First-principles data

| formula | space group | system | experiment | functional | volume [Å³ per atom] |
|---|---|---|---|---|---|
| rhombohedral MgZn2O3 | #146 | (0001)-plane biaxial strain: +1.6% | - | MACE-MPA-0 (machine-learned potential) | 12.5 |
| Cs2TeBr3I3 | R3m | - | - | PBEsol | 40.1 |
| V2GaO4 | Fd-3m | -1% biaxial strain in the (110) plane | - | PET-MAD-S 1.6 (machine-learned potential) | 10.0 |
| rhombohedral In2Ga3N5 | #160 | - | - | PET-OMat-S (machine-learned potential) | 13.5 |
| orthorhombic KLiPdBr4 | #47 | - | - | PET-OMAD-S (machine-learned potential) | 28.6 |
| rhombohedral PbSnO2 | #160 | (0001)-plane biaxial strain: -1.5% | - | r2SCAN | 18.0 |
| orthorhombic Sr2NiSn3O9 | #42 | - | - | PBE+U | 13.4 |
| antifluorite Rb2S | Fm-3m | at 3 GPa | Rb2S (Fm-3m) at ambient pressure: volume = 37.31 Å³/atom (diffraction) | CHGNet 0.3.0 (machine-learned potential) | 34.7 |